{"compound": "baddeleyite-type titanium dioxide", "space_group": "No. 14", "system": "+3% shear, axes [100] and [010]", "measured": "unstrained TiO2 (anatase, I41/amd): smallest direct gap = 3.98 eV (experiment quoted from earlier work)", "method": "hybrid DFT (HSE06)", "calculated smallest valence-to-conduction band gap at the same k-point [eV]": 3.936}
{"compound": "orthorhombic BrClLuScSe2", "space_group": "No. 25", "system": "using the LuScS2BrCl cell parameters", "method": "DFT (r2SCAN)", "calculated smallest valence-to-conduction band gap at the same k-point [eV]": 1.808}